Computed values

formula & space group & case & method & remark & result & expt. \\
\hline
AlGa$_{5}$P$_{6}$ & R3 & - & LDA & doubtful: it includes the strain energy of another functional's geometry & E$_{f}$ -0.42 eV per atom & - \\
FeTi & Pm-3m & - & PBEsol & - & D$_{calc}$ 6.969 g/cm³; average distance from each atom to its closest neighbor 2.523 angstrom; lattice parameter a 2.913 angstrom; avg. NN distance at the Fe site (8 neighbors) 2.523 angstrom & density = 6.5 g/cm³ (CsCl type), a = 2.976 Å (superlattice lines not definitely detectable, X-ray diffraction) \\
NbSF$_{2}$ & P4/mmm & - & revPBE & - & elastic Debye temperature θ$_{D}$ 443.6 K & - \\
Nb$_{4}$TaHfN$_{6}$ & Pm & - & r²SCAN & - & near-Fermi-level density of states (DOS, window half-width ≈ 0.4 eV) 0.271 states/eV per atom & - \\
GaInSeTe & R3m & (0001) plane strained biaxially by +2.4% & HSE06@PBE & doubtful: the step to a band edge, which was taken from another method's bands, may not hold here & calculated E$_{gap}$ 0.00 eV & - \\
PbGe$_{4}$Se$_{2}$Te$_{3}$ & Cm & - & LAK & doubtful & conduction-band effective mass 0.17 m_e & - \\
NaLiNb2O6 & R3 & +1.2% biaxial strain in the (0001) plane & mBJ & - & conduction-band effective mass 1.76 m_e & - \\
Ti$_{2}$N$_{2}$ClBr & Pmm2 & +1.5% biaxial strain parallel to (001), zero out-of-plane strain & LDA & - & frequency of the lowest Γ-point optical mode (negative values denote imaginary frequencies) 79.66 1/cm & - \\
Zn$_{2}$Cd$_{2}$S$_{3}$Se & P3m1 & uniaxial strain ∥ [1-100]: +3.6%, transverse dimensions constant & r²SCAN & - & calculated lowest direct band-gap energy E$_{dir}$ 1.138 eV & - \\
AlScBi$_{2}$O$_{6}$ & P4/mmm & - & vdW-DF-cx & - & calculated lowest direct band-gap energy E$_{dir}$ 1.147 eV & - \\
TiZrO$_{4}$ & I-4m2 & (001) plane strained biaxially by -0.8% & PET-OMAD-S (machine-learned potential) & - & strain energy 1.427 meV per atom; average in-plane stress (σ$_{xx}$ + σ$_{yy}$)/2 (tensile > 0) -2.223 GPa & - \\
SiO$_{2}$ & Ima2 & - & PET-OMat-S (machine-learned potential) & - & average volume per atom 18.4 Å^3/atom & SiO2 (P3221): volume = 12.58 Å³/atom (298 K, diffraction) \\
Al$_{4}$GaInSb$_{6}$ & P3m1 & (0001) plane strained biaxially by +0.8% & PBE & doubtful: the gap is so narrow that the bands may be crossed or inverted & calculated E$_{gap}$ 0.11 eV & - \\
S & P3121 & - & r²SCAN+D3(BJ) & - & average volume per atom 24.9 Å^3/atom & S (Fddd): volume = 25.78 Å³/atom (diffraction) \\
ZrHf$_{2}$TiSi$_{4}$ & Pmmm & - & PBEsol & - & average volume per atom 16.4 Å^3/atom & - \\
pyrochlore In$_{2}$Ge$_{2}$O$_{7}$ & - & (110) plane strained biaxially by -0.5% & r²SCAN & - & average volume per atom 10.4 Å^3/atom & unstrained In2Ge2O7 (C2/m): volume = 12.73 Å³/atom (300 K, diffraction) \\
Zn$_{5}$Hg$_{2}$MgTe$_{8}$ & P3m1 & - & PBE & - & average volume per atom 31.7 Å^3/atom & - \\
Si2CSn & Pmm2 & at 12 GPa & PBE & - & calculated E$_{gap}$ 0.00 eV & - \\
GaInS$_{3}$ & R3c & (0001) plane strained biaxially by -3% & PBEsol & - & calculated E$_{gap}$ 0.42 eV & unstrained GaInS3 (P61): band gap = 2.73 eV (imaging spectroscopic ellipsometry) \\
Ni$_{4}$GeSi$_{3}$ & Pm & - & PBEsol & - & near-Fermi-level density of states (DOS, window half-width ≈ 0.2 eV) 0.276 states/eV per atom & - \\
AlGaN$_{2}$ & P3m1 & -2% uniaxial deformation along [1-100] & PBE & - & average strain perpendicular to the loading direction 0.482 % & - \\
Ba$_{4}$KSb$_{3}$O & I4/mcm & -2.25% biaxial strain parallel to (010), zero out-of-plane strain & SevenNet-l3i5 (machine-learned potential) & - & strain energy 6.566 meV per atom; average in-plane stress (σ$_{xx}$ + σ$_{yy}$)/2 (tensile > 0) -1.290 GPa & - \\
GaIn$_{3}$Te$_{2}$S$_{2}$ & P3m1 & - & PET-MAD-S 1.6+D3(BJ) (machine-learned potential) & - & average volume per atom 29.4 Å^3/atom & - \\
ZrHfSe$_{6}$ & - & freestanding sheet, biaxially strained in plane by +3% & PBEsol & - & average distance from each atom to its closest neighbor 2.552 angstrom; vertical distance between the top and bottom atoms 6.003 angstrom; shortest Zr–X distance (X in the first shell) 2.737 angstrom; largest Zr–ligand distance in the first coordination shell 2.905 angstrom & - \\